| formula | symmetry | case | theory | remark | result | expt. |
|---|---|---|---|---|---|---|
| monoclinic ThNa2Rb2O4 | No. 12 | - | r²SCANh | - | calculated largest gap near EF 3.149 eV; calculated gap between the highest occupied and lowest unoccupied levels 3.149 eV | - |
| Ta2NbW5 | I4/mmm | - | HSE12s | - | calculated E_gap 0.00 eV | - |
| triclinic PbSnCu8Pt6 | No. 2 | - | PBEsol | - | formation enthalpy -0.12 eV per atom | - |
| monoclinic Mo4Ti2Si5 | No. 15 | neutral Mo vacancy (8-fold site), 44-atom cell | SG4 | - | near-Fermi-level density of states (DOS, window half-width ≈ 0.4 eV) 0.609 states/eV per atom | - |
| hexagonal IrTiGe | No. 187 | - | MACE-MPA-0 (machine-learned potential) | - | c44 47.67 GPa; polycrystalline Poisson's ratio ν (Hill average) 0.349; polycrystalline longitudinal elastic wave velocity vl 5.028 km/s; transverse sound velocity vt of the polycrystalline aggregate 2.421 km/s; Debye temperature (elastic) 327.6 K | IrTiGe (Pnma): Debye temperature 399 K (polycrystal, calorimetric, T^3 term of low-temperature specific heat) |
| Mg4SeO3 | Pm-3m | - | LAK | - | electron effective mass m* 0.30 m₀ | - |
| cuprite (red copper oxide) | - | Ge dopant on a Cu site, 3.12% Ge | HSE06 | - | calculated largest gap near EF 1.290 eV; calculated gap between the highest occupied and lowest unoccupied levels 0.000 eV | undoped Cu2O (cuprite, Pn-3m): band gap 2.17 eV |
| L10 CuAu | No. 123 | In dopant on a Cu site, 1 in 16 | BEEF-vdW | - | near-Fermi-level density of states (DOS, window half-width ≈ 0.4 eV) 0.296 states/eV per atom | - |
| rhombohedral WMoBa6O12 | No. 148 | - | GW (G0W0 from r²SCAN) | - | calculated E_gap 4.13 eV | - |
| monoclinic Sc6GeTe5 | No. 12 | - | HSE06 | - | atomic volume 24.6 Å^3/atom | - |
| Ti5ZnGa2 | I4/mmm | (100) surface, 4.0 Å film | HSE06 | - | work function φ 4.02 eV | - |
| B2 VRu | Pm-3m | Ir substituting for V, 1 in 16 | SCAN+rVV10 | doubtful: it includes the strain energy of another functional's geometry | substitution energy -0.17 eV | - |
| tetragonal Ir2LaGeSi | No. 107 | - | r2SCAN | - | near-Fermi-level density of states (DOS, window half-width ≈ 0.2 eV) 0.326 states/eV per atom | - |
| monoclinic ZnCsBr3 | No. 12 | - | LDA | doubtful: it relaxed to a cell whose proportions differ from the given one's by over 8% | lowest optical phonon frequency at Γ (imaginary shown as negative) 24.12 cm-1 | - |
| rhombohedral Sb2Te3 | R-3m | B substituting for Sb, 1 in 14 | LDA | doubtful: it includes the strain energy of another functional's geometry | substitution energy 2.21 eV | - |
| YTiSi2O7 | C2 | H substituting for O (site 2 of 4), 4.76% H | HSE06 | - | calculated largest gap near EF 2.652 eV; calculated gap between the highest occupied and lowest unoccupied levels 1.569 eV; total magnetization of the cell 4 μB; largest local magnetic moment (spin contribution) 1.309 μB | - |